The (11$\bar{2}$0) facet of AlInN$_{3}$Y [P3m1] (6.5 Å thin film) was studied in DFT (r2SCAN), where its calculated E$_{g}$^dir equals 0.252 eV.
Within DFT-LDA, the (110) facet of zinc-blende Si$_{0.5}$Ge$_{0.5}$ (hydrogen-terminated film, 13.7 Å thick) is found to have a calculated E$_{g}$^dir of 0.822 eV.
Within DFT (PBEsol), the (110) facet of lithium nitride hydride (Li$_{4}$NH) [I4$_{1}$/a] (3.4 Å thin film) is found to have a calculated E$_{g}$^dir of 1.314 eV.
The (010) facet of ordered Hf$_{0.5}$Zr$_{0.5}$O$_{2}$ [Pmmn] (5.3 Å thin film) was studied in PBE0@PBE, where its calculated E$_{g}$^dir equals 4.984 eV.
The (010) facet of ordered Ge$_{0.5}$Si$_{0.5}$O$_{2}$ [P2$_{1}$/c] (6.6 Å thin film) was studied in DFT (PBEsol), where its calculated E$_{g}$^dir equals 2.732 eV.
The (010) facet of ordered Si$_{2.5}$Ge$_{1.5}$C [Cm] (3.5 Å thin film) was studied in DFT (PBEsol), where its calculated E$_{g}$^dir equals 0.788 eV.
A 2D sheet of MoS$_{2}$Te$_{2}$W [Cm] (2-layer-thick film) was studied in HSE06@PBE, where its calculated E$_{g}$^dir equals 0.861 eV.
Within HSE06@PBE, the (110) facet of chalcopyrite magnesium silicon nitride (4.9 Å thin film) is found to have a calculated E$_{g}$^dir of 3.497 eV. In experiments on MgSiN2 (Pna21), the smallest direct gap is 6.35 eV (film, optical transmittance).